compound	space group	system	theory	remark	room-temperature resistivity [uOhm cm]	measured
tetragonal Al2RhTi	P4/mmm, #123	-	PBEsol	-	24	-
rhombohedral diyttrium carbide	R-3m, #166	at p = 1.5 GPa	PBEsol	-	49	Y2C (R-3m) at ambient pressure: resistivity = 217 μΩ cm (polycrystal, 300 K)
L10 NiCu	P4/mmm	-	PBEsol	-	4	-
rhombohedral MoNW	R3m, #160	-	r²SCAN	-	35	-
trigonal CNbSiW	P3m1, #156	-	PBEsol	doubtful	75	-
α-calcium	-	[001]–[110] shear strain: +3%	r²SCAN	-	6	unstrained Ca (Fm-3m): resistivity = 3.42 μΩ cm (under normal conditions)
hexagonal niobium indium carbide	P63/mmc, #194	fixed Nb2AlC cell	PBEsol	-	17	-
AlB2-type vanadium diboride	-	+1.5% strain along the [11-20] axis, no transverse cell relaxation	r²SCAN	-	9	unstrained VB2 (P6/mmm): resistivity = 13 μΩ cm (295 K, handbook value)
AlB2-type TiB2	P6/mmm	+2.4% uniaxial strain along [1-100], other dimensions held	r²SCAN	-	8	unstrained TiB2 (P6/mmm): resistivity = 7 μΩ cm
NiAs-type AuSn	-	biaxially strained by +0.8% in the (11-20) plane	PBEsol	-	11	unstrained AuSn (P63/mmc): resistivity = 11.1 μΩ cm (298 K)
fcc platinum	-	-	PBEsol	-	8	resistivity = 10.6 μΩ cm (bulk)
NiAs-type NiTe	P63/mmc	-	PBEsol	-	16	-
anti-NiAs-type niobium nitride	-	-	PBEsol	-	15	NbN (phase not stated): resistivity = 78 μΩ cm
hexagonal CN2TaW2	P-6m2, #187	fixed TaNb2CN2 cell	r²SCAN	-	25	-
rock-salt yttrium monosulfide	-	-	r²SCAN	-	26	-
IrPtNiAl3	P4mm	-	PBEsol	-	14	-
L10 titanium aluminide	-	-	r²SCAN	-	17	TiAl (phase not stated): resistivity = 48.5 μΩ cm (fused sample)
C15 Al2Lu	-	-	PBEsol	-	25	-
β′-AgMg	-	at p = 15 GPa	r²SCAN	-	3	AgMg (Pm-3m) at ambient pressure: resistivity = 4.873 μΩ cm
AlB2-type zirconium diboride	-	-	PBEsol	-	5	resistivity = 10 μΩ cm (AlB2-type hexagonal, ceramic, 300 K, four-probe ac resistivity)
Cu	Fm-3m	-0.75% biaxial strain in the (001) plane	PBEsol	-	2	unstrained Cu (Fm-3m): resistivity = 1.72 μΩ cm (OFHC copper)
hexagonal close-packed zirconium	-	-	PBEsol	-	50	resistivity = 42.4 μΩ cm (hexagonal, 293 K)
NiAgIr2	P4/mmm	-	PBEsol	-	14	-
rock-salt ScS	Fm-3m	+2.25% uniaxial strain along [110], other dimensions held	PBEsol	-	35	unstrained ScS (Fm-3m): resistivity = 20 μΩ cm (300 K)